In2Ga2P3As in No. 160, +1.5% uniaxial strain parallel to [0001] / rSCAN / mean electron effective mass 0.07 electron masses
lanthanum lutetium scandium oxide La4LuSc3O12 in No. 2, sheared by +3% between the [010] and [100] axes / PBE0 / calculated smallest direct gap 6.619 eV
manganese palladium germanide MnPd2Ge in No. 225, at the lattice parameters of MnCo2Ge / PBE / net magnetic moment 0.91 μB per atom [measured: unstrained MnPd2Ge (L21, Fm-3m): saturation moment per atom 0.8 μB (spontaneous magnetisation at 4.2 or 5 K)]
sodium oxide Na2O in No. 224 / PBE0 / calculated smallest direct gap 2.508 eV
CdMnSeTe in No. 156 / r²SCAN / largest spin moment on one atom 4.481 μB
hcp Li in No. 194 / r²SCAN / volume 21.1 Å³ per atom [measured: volume 21.34 Å³/atom (78 K, diffraction)]
hafnium niobium nitride HfNbN2 in No. 174 / PET-OMat-S (machine-learned potential) / formation energy -1.36 eV per atom
lead hafnium tin oxide Pb2HfSnO6 in No. 25, +0.8% uniaxial strain parallel to [100] / HSE06@PBE / calculated band gap 3.51 eV
ordered Ga0.75Al0.25Sb in No. 156, sheared by +0.75% between the [1-100] and [11-20] axes / PET-OMAD-S (machine-learned potential) / energy relative to the unstrained cell 0.097 meV/atom / shear stress 0.168 GPa
Ti2AlC MAX phase / PET-OMat-S (machine-learned potential) / volume 14.0 Å³ per atom
Fe-Co-Pd-Ni compound Fe5Co2PdNi2 in No. 123, P = 2 GPa / PBE / net magnetic moment 1.88 μB per atom
NaMgBO3 in C2/c / PBEsol (remark: doubtful) / hole mass (harmonic mean over directions) 1.601 m_e
AlBN2 in No. 38 / r2SCAN0 / calculated band gap 4.70 eV
SnHfSiO6 in No. 1 / r²SCAN / calculated band gap 3.83 eV
Ta2Nb4AsP5 in No. 8, -0.5% uniaxial strain parallel to [001] / PBE / calculated band gap 0.00 eV
LiAlSbNbO6 in No. 6 / r²SCAN (remark: doubtful) / mean electron effective mass 1.82 electron masses
Si3N2O3 in No. 36, at the lattice parameters of Ge3N2O3 / PBEsol (remark: doubtful) / hole mass (harmonic mean over directions) 1.579 m_e
SrPbTi2O6 in I-42m, +1.5% biaxial strain in the (001) plane / PBEsol / lattice constant a 5.600 Å / lattice constant c 7.753 Å / density 6.645 g/cm³ / mean distance to the nearest neighbour 2.110 Å / shortest distance from O to its first shell of neighbours 1.938 Å / longest distance from O to its first shell of neighbours 1.982 Å
NaCdC12 in P6/mmm / GFN1-xTB (tight binding) / lowest optical phonon at the zone centre (negative if imaginary) 18.37 cm⁻¹
ordered Si0.5Ge0.5 in No. 8 / r²SCAN / volume 21.3 Å³ per atom
Zr-Nb compound ZrNb2 in No. 227 / PET-OMat-S (machine-learned potential) / formation energy 0.04 eV per atom
SrTaP2Cl in Ima2, +3.6% biaxial strain in the (001) plane / PBEsol / longest distance from Sr to its first shell of neighbours 3.661 Å / strain normal to the (001) plane -5.003 %
Ga7P4As3 in No. 146 / GFN1-xTB (tight binding) / lowest optical phonon at the zone centre (negative if imaginary) 74.33 cm⁻¹
ordered Hf0.5Zr0.5O2 in No. 59, under uniaxial strain of +1% in the [100] direction, other dimensions fixed / PET-OMat-S+D3(BJ) (machine-learned potential) / energy relative to the unstrained cell 1.307 meV/atom / uniaxial stress, positive in tension 3.691 GPa
rock-salt AgF in No. 225, +1% biaxial (110) strain at constant perpendicular cell length / AM05 / mean Fermi velocity 2.081 10⁵ m/s / energy relative to the unstrained cell 0.556 meV/atom / mean in-plane stress, positive in tension 1.258 GPa
Ta2Sn2S6TeSe in No. 156 / LDA / calculated band gap 0.00 eV
Ag-Cu-Sn compound Ag5CuSn2 in No. 25 / PET-OMAD-S (machine-learned potential) / lowest optical phonon at the zone centre (negative if imaginary) 21.54 cm⁻¹
MnIn2O4 in Fd-3m, -0.75% biaxial strain in the (001) plane / AM05+U / net magnetic moment 0.00 μB per atom
rutile NbO2 / PET-OMat-S (machine-learned potential) / lowest optical phonon at the zone centre (negative if imaginary) 97.42 cm⁻¹
Ti2Ag in I4/mmm, at 3 GPa / LDA / calculated band gap 0.00 eV
potassium scandium hafnium oxide KScHf2O6 in No. 38 / PBEsol / density 6.493 g/cm³ / mean distance to the nearest neighbour 2.088 Å / lattice constant a 8.170 Å / lattice constant b 5.663 Å / lattice constant c 5.936 Å / mean distance from the Sc site to its 11 nearest neighbours 2.692 Å
TaNbO5 in Pmm2, -0.5% uniaxial strain along [001] / PBE / volume 12.8 Å³ per atom